DFT results

[PBEsol] CHfNZr (R3m, rhombohedral), (0001)-plane biaxial strain: -1.5%: mean atomic volume = 11.8 Å³/atom
[GFN1-xTB (tight binding)] C3Ge2PbSi4 (R3m, rhombohedral): mean atomic volume = 16.1 Å³/atom
[PBEsol] In2GaSe3 (indium gallium selenide) (P-3m1, trigonal): mean atomic volume = 23.0 Å³/atom
[SevenNet-0 (machine-learned potential)] B2 AuZn, (001)-plane biaxial strain: -1.2%: mean atomic volume = 16.4 Å³/atom; vs experiment: unstrained AuZn (Pm-3m): volume 15.48 Å³/atom (diffraction)
[r2SCAN] AlAs3Ga3P (Cm, monoclinic), (010)-plane biaxial strain: +1.6%: mean atomic volume = 22.7 Å³/atom
[PET-MAD-S 1.6 (machine-learned potential)] ordered Ga0.5Al0.5N (P3m1, trigonal), uniaxial [1-100] strain of +2%: mean atomic volume = 11.0 Å³/atom
[PBE] Mg3SSe3Zn (R3m, rhombohedral): mean atomic volume = 25.1 Å³/atom
[PBEsol] YScAlN3 (yttrium scandium aluminum nitride) (Imm2, orthorhombic): mean atomic volume = 11.4 Å³/atom
[LDA] ordered Sc0.75Al0.25N (R-3m, rhombohedral), uniaxial [11-20] strain of -1.5%: mean atomic volume = 10.1 Å³/atom
[PBEsol] tetragonal perovskite lead(II) titanate, uniaxial [110] strain of +1.6%: mean atomic volume = 12.5 Å³/atom; vs experiment: unstrained PbTiO3 (P4mm): volume 12.66 Å³/atom (90 K, diffraction)
[LDA] Sr2TiBiO6 (strontium titanium bismuth oxide) (Fm-3m, cubic): mean atomic volume = 13.6 Å³/atom
[PET-OMat-S (machine-learned potential)] GdRu2Ge2 (gadolinium ruthenium germanide) (I4/mmm, tetragonal): mean atomic volume = 18.2 Å³/atom
[PBE] AgNiAl2 intermetallic (R3m, rhombohedral): mean atomic volume = 15.1 Å³/atom
[PBE] Ca2Si (Fm-3m): mean atomic volume = 30.8 Å³/atom
[r2SCAN] CuPt-type GaAs0.5Sb0.5, (0001)-plane biaxial strain: -1.5%: mean atomic volume = 25.2 Å³/atom
[r2SCAN] Ga3As2Sb (P3m1): mean atomic volume = 24.8 Å³/atom